Computed values

When LiAg2NbSe4 (No. 111) is calculated with AM05, the C13 is 5.83 GPa, the C33 is 28.43 GPa, the C44 is 4.38 GPa and the ν_VRH is 0.295.
We ran DFT (PBEsol) on MnIrCoAl (No. 129) and found that its C13 is 181.9 GPa, its C33 is 305.3 GPa, its C44 is 136.1 GPa, its highest spin magnetic moment among all atomic sites is 2.994 μ_B, its element-resolved orbital moment for the most magnetic element is 0.048 μ_B and its ν_VRH is 0.310.
When Sc2NAs (No. 166) is calculated with DFT (PBEsol), the C13 is 120.3 GPa, the C33 is 208.9 GPa, the C44 is 92.63 GPa, the ν_VRH is 0.330, the longitudinal sound velocity vl (polycrystalline) is 6.470 km/s and the transverse sound velocity vt of the polycrystalline aggregate is 3.258 km/s.
We ran DFT-LDA on CsHI2 (No. 140) and found that its C13 is 10.14 GPa, its C33 is 13.81 GPa, its C44 is 3.99 GPa, its ν_VRH is 0.339, its longitudinal sound velocity vl (polycrystalline) is 2.113 km/s and its transverse sound velocity vt of the polycrystalline aggregate is 1.042 km/s.
When CuAl3As2S2 (No. 115) is calculated with DFT (PBEsol), the C13 is 62.76 GPa, the C33 is 108.2 GPa, the C44 is 45.70 GPa, the ν_VRH is 0.303, the longitudinal sound velocity vl (polycrystalline) is 5.928 km/s and the transverse sound velocity vt of the polycrystalline aggregate is 3.149 km/s.
We ran DFT (PBEsol) on Bi6TeO12 (No. 148) and found that its C13 is 75.62 GPa, its C33 is 210.8 GPa, its C44 is 28.44 GPa, its ν_VRH is 0.369, its longitudinal sound velocity vl (polycrystalline) is 3.969 km/s and its transverse sound velocity vt of the polycrystalline aggregate is 1.810 km/s.
When Zr3Pt2NiSi3 (No. 156) is calculated with r2SCAN meta-GGA, the C13 is 108.6 GPa, the C33 is 272.2 GPa, the C44 is 72.04 GPa, the ν_VRH is 0.303, the longitudinal sound velocity vl (polycrystalline) is 5.624 km/s and the transverse sound velocity vt of the polycrystalline aggregate is 2.992 km/s.
When Hf2VS2Se4 (No. 164) is calculated with rVV10, the C13 is 15.34 GPa, the C33 is 42.94 GPa, the C44 is 12.16 GPa, the highest spin magnetic moment among all atomic sites is 1.260 μ_B and the ν_VRH is 0.255.
We ran r2SCAN+D3(BJ) on GaGeS3 (No. 162) and found that its C13 is 7.39 GPa, its C33 is 35.14 GPa, its C44 is 4.98 GPa and its ν_VRH is 0.283.
When Fe2Ga3 (P-3m1) is calculated with DFT (PBEsol), the C13 is 42.44 GPa, the C33 is 308.6 GPa, the C44 is 54.30 GPa, the highest spin magnetic moment among all atomic sites is 1.893 μ_B, the MAE (positive for easy axis) is 0.048 meV/atom and the magnetocrystalline anisotropy constant K (K > 0 for an easy axis) is 0.548 MJ/m³.
We ran r2SCAN+D3(BJ) on ordered SnS0.2Se1.8 (No. 156) and found that its C13 is 12.06 GPa, its C33 is 27.87 GPa, its C44 is 9.03 GPa and its ν_VRH is 0.244.
When Sr2PdAl (No. 160) is calculated with DFT (PBEsol), the C13 is 13.69 GPa, the C33 is 26.05 GPa, the C44 is 5.70 GPa, the ν_VRH is 0.379, the longitudinal sound velocity vl (polycrystalline) is 2.914 km/s and the transverse sound velocity vt of the polycrystalline aggregate is 1.288 km/s.
We ran DFT (PBEsol) on CaLa2CoO6 (No. 148) and found that its C13 is 93.73 GPa, its C33 is 233.0 GPa, its C44 is 41.07 GPa, its highest spin magnetic moment among all atomic sites is 0.763 μ_B, its ν_VRH is 0.349 and its longitudinal sound velocity vl (polycrystalline) is 5.669 km/s.
We ran SG4 on Ca5Bi2OSe (P4/mmm) and found that its C13 is 24.32 GPa, its C33 is 95.68 GPa, its C44 is 24.64 GPa, its ν_VRH is 0.234, its longitudinal sound velocity vl (polycrystalline) is 4.243 km/s and its transverse sound velocity vt of the polycrystalline aggregate is 2.502 km/s.
When KHfS2 (No. 166) is calculated with DFT (PBEsol), the C13 is 38.91 GPa, the C33 is 111.0 GPa, the C44 is 43.73 GPa, the ν_VRH is 0.241, the longitudinal sound velocity vl (polycrystalline) is 4.640 km/s and the transverse sound velocity vt of the polycrystalline aggregate is 2.712 km/s.
When Mn4Co5 (No. 139) is calculated with r2SCAN meta-GGA, the C13 is 108.6 GPa, the C33 is 233.8 GPa, the C44 is 130.2 GPa, the highest spin magnetic moment among all atomic sites is 3.504 μ_B, the ν_VRH is 0.234 and the longitudinal sound velocity vl (polycrystalline) is 5.916 km/s.
When AlPd2Cu (No. 123) is calculated with r2SCAN meta-GGA, the C13 is 150.3 GPa, the C33 is 216.9 GPa, the C44 is 103.0 GPa, the ν_VRH is 0.315, the longitudinal sound velocity vl (polycrystalline) is 5.443 km/s and the transverse sound velocity vt of the polycrystalline aggregate is 2.827 km/s.
When MgNa2SnS4 (No. 82) (lattice parameters set to MgNa2SnSe4 values) is calculated with HSE06 hybrid DFT (remark: doubtful: it relaxed to a cell whose proportions differ from the given one's by over 8%), the C13 is 12.60 GPa, the C33 is 19.39 GPa, the C44 is 17.67 GPa, the ν_VRH is 0.209, the longitudinal sound velocity vl (polycrystalline) is 3.819 km/s and the transverse sound velocity vt of the polycrystalline aggregate is 2.315 km/s.
When zirconium ditelluride (No. 166) is calculated with DFT-LDA, the C13 is 16.61 GPa, the C33 is 46.82 GPa, the C44 is 5.63 GPa and the ν_VRH is 0.310.
We ran r2SCAN meta-GGA on SrSn2Te3 (P-3m1) and found that its C13 is 30.48 GPa, its C33 is 63.80 GPa, its C44 is 38.27 GPa, its ν_VRH is 0.242, its longitudinal sound velocity vl (polycrystalline) is 3.609 km/s and its transverse sound velocity vt of the polycrystalline aggregate is 2.106 km/s.
When BaIrCu2 (R-3m) is calculated with DFT (PBEsol), the C13 is 20.79 GPa, the C33 is 115.7 GPa, the C44 is 9.13 GPa and the ν_VRH is 0.348.
We ran r2SCAN meta-GGA on Sr4Sb2O (No. 107) and found that its C13 is 25.22 GPa, its C33 is 55.38 GPa, its C44 is 26.88 GPa, its ν_VRH is 0.224, its longitudinal sound velocity vl (polycrystalline) is 4.117 km/s and its transverse sound velocity vt of the polycrystalline aggregate is 2.456 km/s.
When WRu2Zn (No. 123) is calculated with WC, the C13 is 199.4 GPa, the C33 is 342.1 GPa, the C44 is 121.2 GPa, the ν_VRH is 0.338, the longitudinal sound velocity vl (polycrystalline) is 5.354 km/s and the transverse sound velocity vt of the polycrystalline aggregate is 2.648 km/s.
We ran r2SCAN meta-GGA on Li6MoO6 (No. 148) and found that its C13 is 37.01 GPa, its C33 is 123.3 GPa, its C44 is 58.99 GPa, its ν_VRH is 0.240, its longitudinal sound velocity vl (polycrystalline) is 6.543 km/s and its transverse sound velocity vt of the polycrystalline aggregate is 3.828 km/s.
We ran DFT (PBEsol) on Ni3Sn-type Mn3Sn and found that its C13 is 97.45 GPa, its C33 is 349.8 GPa, its C44 is 66.50 GPa, its highest spin magnetic moment among all atomic sites is 1.644 μ_B, its ν_VRH is 0.303 and its longitudinal sound velocity vl (polycrystalline) is 5.579 km/s. Measurements on it find a C13 of 18.1 GPa (hexagonal kagome, antiferromagnetic, single crystal, 300 K, resonant ultrasound spectroscopy), a C33 of 165.3 GPa (hexagonal kagome, antiferromagnetic, single crystal, 300 K, resonant ultrasound spectroscopy), a C44 of 52 GPa (hexagonal kagome, antiferromagnetic, single crystal, 300 K, resonant ultrasound spectroscopy) and an ordered moment of 2.54 μB (single crystal, for Mn, single-crystal neutron diffraction at 300 K).
When PtPdZnGa (No. 99) (lattice parameters set to PtPdAgGa values) is calculated with r2SCAN meta-GGA, the C13 is 105.2 GPa, the C33 is 147.7 GPa, the C44 is 39.62 GPa, the ν_VRH is 0.366, the longitudinal sound velocity vl (polycrystalline) is 3.783 km/s and the transverse sound velocity vt of the polycrystalline aggregate is 1.741 km/s.
We ran r2SCAN meta-GGA on PbTiTeO6 (No. 188) and found that its C13 is 57.39 GPa, its C33 is 119.4 GPa, its C44 is 29.24 GPa, its ν_VRH is 0.335, its longitudinal sound velocity vl (polycrystalline) is 5.048 km/s and its transverse sound velocity vt of the polycrystalline aggregate is 2.515 km/s.
When BeCdSiO4 (I-4) is calculated with r2SCAN meta-GGA, the C13 is 90.30 GPa, the C33 is 125.4 GPa, the C44 is 66.02 GPa, the ν_VRH is 0.297, the longitudinal sound velocity vl (polycrystalline) is 6.613 km/s and the transverse sound velocity vt of the polycrystalline aggregate is 3.556 km/s.
We ran DFT (PBEsol) on Sr3AsClBr2 (No. 123) and found that its C13 is 8.39 GPa, its C33 is 80.46 GPa, its C44 is 13.66 GPa, its ν_VRH is 0.242, its longitudinal sound velocity vl (polycrystalline) is 3.993 km/s and its transverse sound velocity vt of the polycrystalline aggregate is 2.330 km/s.
When Y2HgAl (No. 123) is calculated with DFT (PBEsol), the C13 is 63.28 GPa, the C33 is 91.87 GPa, the C44 is 54.82 GPa, the ν_VRH is 0.295, the longitudinal sound velocity vl (polycrystalline) is 4.045 km/s and the transverse sound velocity vt of the polycrystalline aggregate is 2.181 km/s.
We ran DFT (PBEsol) on ZnIrF6 (No. 163) and found that its C13 is 36.11 GPa, its C33 is 90.05 GPa, its C44 is 35.18 GPa, its highest spin magnetic moment among all atomic sites is 0.546 μ_B, its ν_VRH is 0.266 and its longitudinal sound velocity vl (polycrystalline) is 3.465 km/s.
We ran DFT (PBEsol) on MgSc2SiS6 (No. 148) and found that its C13 is 46.08 GPa, its C33 is 129.6 GPa, its C44 is 34.12 GPa, its ν_VRH is 0.289, its longitudinal sound velocity vl (polycrystalline) is 6.158 km/s and its transverse sound velocity vt of the polycrystalline aggregate is 3.354 km/s.